Calculated properties

cubic BAs (F-43m)
functional: DFT-HSE06
onset of the high-absorption region (α ≥ 10/μm): 4.142 eV
reflectance at 589 nm: 24.87 %
refractive index at 589 nm: 2.990
Im(ñ) at 589 nm: 0.000
refractive index at 193 nm: 5.133
Im(ñ) at 193 nm: 2.265
measured: refractive index 3.02 (single crystal, at 778 nm, Brewster angle)

stannite HgCu2GeS4 (I-42m)
functional: DFT-HSE06
onset of the high-absorption region (α ≥ 10/μm): 2.232 eV
reflectance at 589 nm: 27.25 %
refractive index at 589 nm: 3.131
Im(ñ) at 589 nm: 0.388
refractive index at 193 nm: 2.248
Im(ñ) at 193 nm: 1.498

TiZr2HfSi4O16 (P-4m2)
functional: DFT-r2SCAN
onset of the high-absorption region (α ≥ 10/μm): 3.778 eV
reflectance at 589 nm: 12.66 %
refractive index at 589 nm: 2.105
Im(ñ) at 589 nm: 0.000
refractive index at 193 nm: 2.322
Im(ñ) at 193 nm: 0.581

ferroelectric orthorhombic HfO2
functional: DFT-r2SCAN
onset of the high-absorption region (α ≥ 10/μm): 5.592 eV
reflectance at 589 nm: 13.88 %
refractive index at 589 nm: 2.187
Im(ñ) at 589 nm: 0.000
refractive index at 193 nm: 2.733
Im(ñ) at 193 nm: 0.698
measured: HfO2 (phase not stated): refractive index 1.95 (infrared)

MgZn3Cd2S4Se2 (P1)
functional: DFT-r2SCAN
onset of the high-absorption region (α ≥ 10/μm): 3.730 eV
reflectance at 589 nm: 19.16 %
refractive index at 589 nm: 2.557
Im(ñ) at 589 nm: 0.003
refractive index at 193 nm: 2.480
Im(ñ) at 193 nm: 1.532

Al3Ru (P42/mnm)
functional: mBJ
onset of the high-absorption region (α ≥ 10/μm): 1.126 eV
reflectance at 589 nm: 43.83 %
refractive index at 589 nm: 4.305
Im(ñ) at 589 nm: 1.585
refractive index at 193 nm: 1.352
Im(ñ) at 193 nm: 2.643

MoSSe (Pnnm)
functional: rev-vdW-DF2
onset of the high-absorption region (α ≥ 10/μm): 1.755 eV
reflectance at 589 nm: 47.64 %
refractive index at 589 nm: 5.237
Im(ñ) at 589 nm: 1.052
refractive index at 193 nm: 1.339
Im(ñ) at 193 nm: 2.068

Ga2Al3P5 (Cm)
functional: MN15-L
onset of the high-absorption region (α ≥ 10/μm): 3.974 eV
reflectance at 589 nm: 24.52 %
refractive index at 589 nm: 2.962
Im(ñ) at 589 nm: 0.000
refractive index at 193 nm: 1.881
Im(ñ) at 193 nm: 3.085